According to PBE+U+D3(BJ), a (10-10)-oriented surface of AlCu2InO4 (P-3m1) (13.5 Å thick film) has an electron affinity (EA) of 4.6 eV.
At the LDA level, gamma AlTi (remark: doubtful: it includes the strain energy of another functional's geometry) shows a ΔEf of -0.4 eV/atom. When AlTi (P4/mmm) is measured, the formation enthalpy is -72.7 kJ/mol.
According to GGA-PBE, Al2CS (R3m) has a lattice parameter a of 3.460 Å, a c-axis lattice parameter of 18.23 Å, a crystal density of 2.584 g/cm3, an average nearest-neighbor distance of 2.047 Å and a smallest interatomic separation of 1.917 Å.
According to HSE06@PBE, the (100) surface of PbFBr (P4/nmm) (10.4 Å film) has an electron affinity (EA) of 3.0 eV.
At the PBE+D4 level, a 2D sheet of BiSbTe3 (P2/m) (1-layer slab) shows an ionization potential of 4.3 eV.
At the LDA level, a (11-20)-oriented surface of ordered Ge0.25Si0.75 (R3m) (film thickness: 9.7 Å, termination: H) shows an ionization potential of 4.7 eV.
At the GGA-PBEsol level, a (100)-oriented surface of Ag2CuSn (Pmn21) (4.6 Å thick film) shows a WF of 4.5 eV.
According to LDA, a (110)-oriented surface of zinc-blende AlP (F-43m) (9.7 Å thick film) (remark: doubtful: it includes the strain energy of another functional's geometry) has a surface formation energy of 1.1 J m⁻².